Calculated properties

compound & symmetry & case & measured & method & remark & result \\
\hline
orthorhombic CaLaRhCo & Amm2 & - & - & DFT (PBEsol) & - & magnetic moment 0.2 μ_B/atom \\
ZrAlC2 & P4/mmm & - & - & PET-OMAD-S (machine-learned potential) & - & formation energy 0.0 eV atom⁻¹ \\
orthorhombic BaLaNi₂Ru₂Ge₄ & C222 & - & - & r2SCAN meta-GGA & - & mean atomic volume 19 Å3/atom \\
orthorhombic Au₄AgSn₃ & Pmm2 & - & - & PET-MAD-S 1.6 (machine-learned potential) & - & mean atomic volume 22 Å3/atom \\
tetragonal LiLa₂AuO₂Te₂ & P4̄m2 & - & - & r2SCAN+D3(BJ) & - & lowest zone-center optical phonon frequency (negative if imaginary) 34.38 1/cm; average high-frequency dielectric constant 7.675; directionally averaged long-wavelength refractive index 2.770 \\
Al5P2As2Sb & R3m & - & - & PET-OMat-S (machine-learned potential) & - & formation energy -0.4 eV atom⁻¹ \\
Rb2AuCl & R-3m & - & - & DFT (PBEsol) & - & electron effective mass m* 0.42 m_e \\
tetragonal K₃Cd₂Cl₇ & I4/mmm & - & - & r2SCAN+rVV10 & - & formation energy -1.8 eV atom⁻¹ \\
tetragonal Cu₄Co₄Pt₂MnNi & I4/mmm & - & - & DFT (PBEsol) & - & bulk elastic modulus 201 GPa \\
bcc Mo & - & ε_biax = +1.6% in the (111) plane, all other strains zero & Mo (Im-3m): product of resistivity and mean free path = 6.2 10⁻¹⁶ Ω m² (film, 295 K, by Fuchs' model, Fuchs-Sondheimer fit of resistivity against thickness); unstrained Mo (Im-3m): plasma energy = 7.46 eV (Drude fit by eye to infrared optical constants), plasma energy = 7.5 eV, plasma energy = 7.2 eV (295 K, Drude fit) & DFT (PBEsol) & - & N(E) within ~0.2 eV of EF 0.629 states/eV per atom; Fermi-surface average of vF 7.772 10⁵ m/s; direction-averaged ωp 8.490 eV; ωp (basal plane) 8.492 eV; c-axis unscreened plasma energy 8.484 eV; orientation-averaged ρλ product 6.137 10⁻¹⁶ Ω m² \\
triclinic Be₂Al₂Si₂P₃N₃ & P1 & - & - & DFT (PBEsol) & - & bulk elastic modulus 139 GPa \\
tetragonal Sr₄CoAu & P4/mmm & - & - & DFT (PBEsol) & - & formation energy 0.0 eV atom⁻¹ \\
tetragonal MoNi₆Zn & P4/mmm & - & - & DFT (PBEsol) & - & formation energy -0.2 eV atom⁻¹ \\
trigonal MoSiGe & P3₂12 & - & - & HISS & - & orientationally averaged effective hole mass (harmonic average) 0.504 m_e; mixing enthalpy with respect to P6222 MoSi₂ and P6222 MoGe₂ 29.28 meV/atom \\
ZrNiAuAl & P-3m1 & - & - & r2SCAN meta-GGA & - & N(E) within ~0.2 eV of EF 0.461 states/eV per atom \\
orthorhombic CuCrO₂ & Cmcm & pressure: 6 GPa & - & AM05+U & - & magnetic moment 0.0 μ_B/atom \\
orthorhombic Sr₂Ru₂NiIrAs₄ & C222 & -1.2% (010) biaxial strain & - & PBEsol+DMFT & - & maximum PM-phase persistent d-shell moment 0.100 Bohr magnetons; largest instantaneous d-shell moment m_inst 1.468 Bohr magnetons; quasiparticle mass enhancement 1.127 \\
Rb3KI4 & Cmmm & -3% biaxial strain in the (001) plane, other dimensions held & - & SCAN+rVV10 & - & theoretical minimum direct band gap 4.534 eV \\
cubic SrPt₄Ag & F4̄3m & - & - & PET-OMAD-S (machine-learned potential) & - & formation energy -0.4 eV atom⁻¹ \\
tetragonal Ca₃PbS₄ & P4/mmm & - & - & DFT (PBEsol) & doubtful & static relative permittivity 21 \\
Heusler MgNi₂In & - & - & - & DFT (PBEsol) & - & 300 K electron mean free path 15.46 nm \\
Sn2C & I-4m2 & - & - & r2SCAN meta-GGA & - & mean atomic volume 22 Å3/atom \\
delta′-NbN & P6₃/mmc & - & volume = 10.55 Å³/atom (diffraction) & r2SCAN meta-GGA & - & mean atomic volume 11 Å3/atom \\
Li2MgH4 & I4/mmm & - & - & AFQMC & - & E_coh 2.304 eV atom⁻¹ \\
tetragonal Ti₂Au₃ & P4/nmm & - & - & BEEF-vdW & - & formation energy -0.4 eV atom⁻¹ \\
rhombohedral MnMoF₆ & R3̄ & - & - & WC & - & magnetic moment 0.9 μ_B/atom \\
triclinic MgCu₂SiS₂TeSe & P1 & - & - & optB88-vdW & - & mean atomic volume 23 Å3/atom \\
tetragonal Cd₄SbAsCl₂ & I4̄ & - & - & r2SCAN meta-GGA & - & mean atomic volume 31 Å3/atom \\
monoclinic Rb₂Ra₂SO₂ & C2/m & - & - & vdW-DF2 & - & electron effective mass m* 0.32 m_e \\
Mg6Si2N & Fm-3m & - & - & DFT (PBEsol) & - & Voigt-Reuss-Hill Poisson ratio ν_VRH 0.234; longitudinal acoustic velocity (polycrystalline average) 7.240 km/s; aggregate shear-wave velocity VS 4.267 km/s; θD^el 550.4 K \\
ZrSi4C5 & I-4 & on the lattice of TiSi4C5 & - & r2SCAN meta-GGA & - & mean distance to the closest neighbouring atom 1.890 Å; mean bond length between the Zr site and its 4 nearest neighbours 2.141 Å \\
C54 TiSi₂ & Fddd & uniaxial strain ε = +1.2% along [100] & TiSi2 (Fddd): a = 4.8, b = 8.268, c = 8.552 Å (diffraction, on the paper's own axes); unstrained TiSi2 (C54, Fddd): density = 4.04 g/cm³ & r2SCAN meta-GGA & - & length of lattice vector a 4.834 Å; b-axis lattice constant 8.222 Å; unit-cell edge length c 8.506 Å; mass density 4.088 g/cm³; mean distance to the closest neighbouring atom 2.532 Å; d_min(Si–first shell) 2.523 Å \\